First-principles data

Cu3Au-type Pb3Na; MACE-MPA-0 (machine-learned potential); Voigt–Reuss–Hill shear modulus 12.13 GPa; VRH Young's modulus 32.46 GPa; elastic constant C11 46.22 GPa; elastic constant C12 27.04 GPa; elastic constant C44 14.19 GPa; ν_VRH 0.338
MnPtCo2 (P4mm); PET-OMat-S (machine-learned potential); Voigt–Reuss–Hill shear modulus 77.43 GPa; VRH Young's modulus 203.5 GPa
Li3CaGaTe4 (P-43m); PBEsol; Voigt–Reuss–Hill shear modulus 13.42 GPa; VRH Young's modulus 35.47 GPa; elastic constant C11 49.77 GPa; elastic constant C12 24.74 GPa; elastic constant C44 14.06 GPa
HfZrSn2S8 (P3m1); PET-OMAD-S+D3(BJ) (machine-learned potential); Voigt–Reuss–Hill shear modulus 27.81 GPa; VRH Young's modulus 69.10 GPa; elastic constant C11 136.1 GPa; elastic constant C12 34.38 GPa; elastic constant C13 14.73 GPa; elastic constant C33 52.10 GPa
PbGeSi2O8 (C2); MACE-MPA-0+D3(BJ) (machine-learned potential); Voigt–Reuss–Hill shear modulus 16.73 GPa; VRH Young's modulus 38.42 GPa; ν_VRH 0.148; longitudinal wave velocity of the polycrystalline aggregate 3.070 km/s; isotropic aggregate VS 1.973 km/s; Debye temperature from elastic constants 261.9 K
In4GaAlN6 (P3m1); GFN1-xTB (tight binding); Voigt–Reuss–Hill shear modulus 32.10 GPa; VRH Young's modulus 85.27 GPa; elastic constant C11 125.3 GPa; elastic constant C12 58.75 GPa; elastic constant C13 57.10 GPa; elastic constant C33 150.7 GPa
TaScP2 (P-3m1); PET-MAD-S 1.6 (machine-learned potential); Voigt–Reuss–Hill shear modulus 78.75 GPa; VRH Young's modulus 196.2 GPa; elastic constant C11 207.7 GPa; elastic constant C12 78.51 GPa; elastic constant C13 91.35 GPa; elastic constant C33 223.1 GPa
MgAgAs-type SnAuSc; r2SCAN; Voigt–Reuss–Hill shear modulus 50.72 GPa; VRH Young's modulus 130.3 GPa; elastic constant C11 151.0 GPa; elastic constant C12 75.66 GPa; elastic constant C44 61.91 GPa
In4GaAl3N8 (P3m1); PET-OMAD-S (machine-learned potential); Voigt–Reuss–Hill shear modulus 69.80 GPa; VRH Young's modulus 182.4 GPa; elastic constant C11 251.7 GPa; elastic constant C12 112.2 GPa; elastic constant C13 95.02 GPa; elastic constant C33 309.8 GPa
YLaTaNbO8 (P2); MACE-MPA-0 (machine-learned potential); Voigt–Reuss–Hill shear modulus 58.36 GPa; VRH Young's modulus 153.3 GPa; ν_VRH 0.314; longitudinal wave velocity of the polycrystalline aggregate 5.751 km/s; isotropic aggregate VS 2.997 km/s; Debye temperature from elastic constants 420.2 K
zinc metasilicate (Imm2); MACE-MPA-0 (machine-learned potential); Voigt–Reuss–Hill shear modulus 94.46 GPa; VRH Young's modulus 243.7 GPa
LiGeSi (R3m); PET-OMAD-S (machine-learned potential); Voigt–Reuss–Hill shear modulus 28.90 GPa; VRH Young's modulus 67.67 GPa; elastic constant C11 126.3 GPa; elastic constant C12 34.17 GPa; elastic constant C13 -1.06 GPa; elastic constant C33 44.96 GPa
wurtzite SiGe (P63mc); RPBE; Voigt–Reuss–Hill shear modulus 52.70 GPa; VRH Young's modulus 125.8 GPa; energy difference ΔE with respect to the zincblende phase 16.71 meV per atom
AgO4I (I-42m); vdW-DF-C09 (remark: doubtful); Voigt–Reuss–Hill shear modulus 6.58 GPa; VRH Young's modulus 18.89 GPa; elastic constant C11 64.92 GPa; elastic constant C12 62.98 GPa; elastic constant C13 33.50 GPa; elastic constant C33 61.50 GPa
ordered Sc0.5Al0.5N (R-3m); PBEsol; Voigt–Reuss–Hill shear modulus 167.1 GPa; VRH Young's modulus 404.0 GPa; elastic constant C11 470.0 GPa; elastic constant C12 127.6 GPa; elastic constant C13 91.07 GPa
ScGaN2 (P4/mmm), at 6 GPa; SevenNet-0 (machine-learned potential); Voigt–Reuss–Hill shear modulus 138.3 GPa; VRH Young's modulus 349.5 GPa; elastic constant C11 444.4 GPa; elastic constant C12 151.5 GPa; elastic constant C13 145.0 GPa; elastic constant C33 445.6 GPa
V3O2F4 (Pmn21); PET-OMat-S (machine-learned potential); Voigt–Reuss–Hill shear modulus 47.04 GPa; VRH Young's modulus 124.7 GPa; ν_VRH 0.325; longitudinal wave velocity of the polycrystalline aggregate 6.761 km/s; isotropic aggregate VS 3.441 km/s; Debye temperature from elastic constants 499.9 K
Ba2Pd4PBi3 (P4mm); PET-OMat-S (machine-learned potential); Voigt–Reuss–Hill shear modulus 20.00 GPa; VRH Young's modulus 52.81 GPa; elastic constant C11 92.70 GPa; elastic constant C12 21.43 GPa; elastic constant C13 39.87 GPa; elastic constant C33 57.50 GPa
Ga3PAs2 (P3m1); PBEsol; Voigt–Reuss–Hill shear modulus 46.51 GPa; VRH Young's modulus 115.5 GPa; elastic constant C11 144.5 GPa; elastic constant C12 44.25 GPa; elastic constant C13 34.73 GPa
Pb2SnTiO6 (P4/mmm); SevenNet-l3i5 (machine-learned potential); Voigt–Reuss–Hill shear modulus 78.85 GPa; VRH Young's modulus 201.9 GPa; elastic constant C11 261.6 GPa; elastic constant C12 93.13 GPa; elastic constant C13 98.62 GPa; elastic constant C33 274.6 GPa
Ga7N2P3As2 (Cm); SevenNet-0 (machine-learned potential); Voigt–Reuss–Hill shear modulus 25.81 GPa; VRH Young's modulus 68.56 GPa
SnAg2Li (Fm-3m), in the unit cell of LiPd2Sn; MACE-MPA-0 (machine-learned potential); Voigt–Reuss–Hill shear modulus 26.23 GPa; VRH Young's modulus 74.01 GPa; elastic constant C11 146.3 GPa; elastic constant C12 134.6 GPa; elastic constant C44 62.06 GPa; ν_VRH 0.411
Ga4NP2Sb (P-4m2); PET-OMAD-S (machine-learned potential); Voigt–Reuss–Hill shear modulus 38.96 GPa; VRH Young's modulus 101.3 GPa; elastic constant C11 135.9 GPa; elastic constant C12 58.22 GPa; elastic constant C13 64.09 GPa; elastic constant C33 119.0 GPa
MoNi (Pm-3m); EAM (force field) (remark: doubtful: the cell is unstable against strain in DFT); Voigt–Reuss–Hill shear modulus 83.98 GPa; VRH Young's modulus 218.9 GPa; elastic constant C11 268.4 GPa; elastic constant C12 144.2 GPa; elastic constant C44 102.8 GPa; ν_VRH 0.303
SnGe (P63mc); PBE; Voigt–Reuss–Hill shear modulus 28.67 GPa; VRH Young's modulus 71.39 GPa; energy difference ΔE with respect to the P3m1 phase -34.24 meV per atom; ν_VRH 0.245; empirical Vickers hardness estimate 4.330 GPa; longitudinal wave velocity of the polycrystalline aggregate 3.993 km/s
InGaN2 (P4/mmm); PBEsol; Voigt–Reuss–Hill shear modulus 114.5 GPa; VRH Young's modulus 286.9 GPa; elastic constant C11 366.9 GPa; elastic constant C12 69.92 GPa; elastic constant C13 140.7 GPa; elastic constant C33 303.6 GPa
B1 lead selenide; PET-OMAD-S (machine-learned potential); Voigt–Reuss–Hill shear modulus 21.63 GPa; VRH Young's modulus 56.38 GPa; elastic constant C11 123.7 GPa; elastic constant C12 9.79 GPa; elastic constant C44 9.78 GPa; ν_VRH 0.303; vs measured: shear modulus 25.3 GPa (300 K, from measured sound speeds, ultrasonic pulse-echo), Young's modulus 64.8 GPa, C11 123.7 GPa (300 K), C12 19 GPa (300 K), C44 15.53 GPa (cubic, single crystal, 298 K), Poisson's ratio 0.29 (300 K, ultrasonic pulse-echo)
HfAl2SnO6 (P4/mmm); MACE-MPA-0 (machine-learned potential); Voigt–Reuss–Hill shear modulus 113.5 GPa; VRH Young's modulus 284.6 GPa; elastic constant C11 314.9 GPa; elastic constant C12 145.9 GPa; elastic constant C13 123.5 GPa; elastic constant C33 314.7 GPa
beta-magnesium arsenide; PBEsol; Voigt–Reuss–Hill shear modulus 29.24 GPa; VRH Young's modulus 75.19 GPa; elastic constant C11 105.5 GPa; elastic constant C12 48.20 GPa; elastic constant C13 31.87 GPa
tiemannite (mercury selenide), in the unit cell of CdSe; MACE-MPA-0 (machine-learned potential); Voigt–Reuss–Hill shear modulus 11.62 GPa; VRH Young's modulus 32.02 GPa; elastic constant C11 50.99 GPa; elastic constant C12 40.32 GPa; elastic constant C44 19.43 GPa; vs measured: unstrained HgSe (F-43m): shear modulus 14.8 GPa (isotropic average of measured elastic constants), C11 59.5 GPa (single crystal, 298 K), C12 46.4 GPa (ultrasonic); unstrained HgSe (zinc blende, F-43m): C44 22.7 GPa (292 K, ultrasound)
ordered ZnS0.5Te0.5 (P-4m2); PBEsol; Voigt–Reuss–Hill shear modulus 28.06 GPa; VRH Young's modulus 73.16 GPa; elastic constant C11 109.1 GPa; elastic constant C12 28.79 GPa; elastic constant C13 49.73 GPa
Ge11Si (P3m1); GFN1-xTB (tight binding); Voigt–Reuss–Hill shear modulus 33.11 GPa; VRH Young's modulus 85.66 GPa; elastic constant C11 116.7 GPa; elastic constant C12 48.21 GPa; elastic constant C13 42.92 GPa; elastic constant C33 121.6 GPa